Simulation summary

Hf3SnO8 in P-4m2, at 2 GPa by GGA-PBE → calculated minimum direct energy gap 2.694 eV
ScGe2SbTe5 in P3m1 by PBE0 → calculated minimum direct energy gap 1.274 eV
Ga2AlPAs2 in C2, +0.75% biaxial strain in the (001) plane by WC → calculated minimum direct energy gap 1.246 eV
CdCl2 in #166 by r²SCAN+D3(BJ) → calculated minimum direct energy gap 4.376 eV; vs measured: band gap = 6.4 eV (single crystal, near-normal-incidence reflectance)
HfSiC2 in #186, +1.5% [11-20] uniaxial strain by HSE06@PBE → calculated minimum direct energy gap 1.985 eV
SiO2 in #139, -2% [100] uniaxial strain by WC → calculated minimum direct energy gap 6.652 eV; vs measured: unstrained SiO2 (P42/mnm): optical gap = 8.75 eV (single crystal, 290 K, optical absorption threshold)
Sn2GeSiO8 in #6, (001) in-plane biaxial strain of +0.75% by GW (G₀W₀@PBE) → calculated minimum direct energy gap 3.207 eV
Al2BP3 in P3m1 by HSE06@PBE → calculated minimum direct energy gap 1.829 eV
Zn5S3SeTe in #44, (001) in-plane biaxial strain of -0.5% by WC → calculated minimum direct energy gap 1.290 eV
Mg2Zn2S3Se in #156 by GGA-PBE → calculated minimum direct energy gap 1.781 eV
LuScO2I2 in #99 by HSE → calculated minimum direct energy gap 4.009 eV
AsSbSe3 in #160 by r²SCAN → calculated minimum direct energy gap 0.373 eV
ZnSnH6 in #74 by GGA-PBEsol (remark: doubtful: the gap is so narrow that the bands may be crossed or inverted) → calculated minimum direct energy gap 1.434 eV
PbTiO3 in #99 by GGA-PBE (remark: doubtful: it relaxed to a cell whose proportions differ from the given one's by over 8%) → calculated minimum direct energy gap 2.896 eV
GaAlO3 in #160 by GGA-PBEsol → calculated minimum direct energy gap 2.656 eV; vs measured: GaAlO3 (alloy, R-3c): band gap = 6.45 eV (film, XPS energy-loss onset)
RbBe2BO3F2 in R32, -2.4% biaxial strain in the (0001) plane by GGA-PBEsol → calculated minimum direct energy gap 5.928 eV; vs measured: unstrained RbBe2BO3F2 (R32): optical gap = 7.75 eV (UV absorption edge)
Zr3Si3N8 in #146, +1% strain along the [0001] axis, no transverse cell relaxation by LDA → calculated minimum direct energy gap 2.316 eV
ZnGeN2 in R3m, at 10 GPa by mBJ → calculated minimum direct energy gap 0.366 eV; vs measured: ZnGeN2 (Pna21) at ambient pressure: band gap = 3.2 eV
tetragonal SiS2, (001) in-plane biaxial strain of +1.6% by HSE06@PBE → calculated minimum direct energy gap 4.485 eV
ZnSnO2 in #99 by HSE06@PBE → calculated minimum direct energy gap 2.634 eV
Hf2ZrTiO8 in #10, +1.5% [001] uniaxial strain by GGA-PBEsol → calculated minimum direct energy gap 2.378 eV
CdGeBr6 in #146, lattice fixed to that of CdSnBr6 by LDA → calculated minimum direct energy gap 1.249 eV
rutile-type CoF2 by PW91 → calculated minimum direct energy gap 0.644 eV
GeSiO4 in #15 by HSE06@PBE → calculated minimum direct energy gap 6.088 eV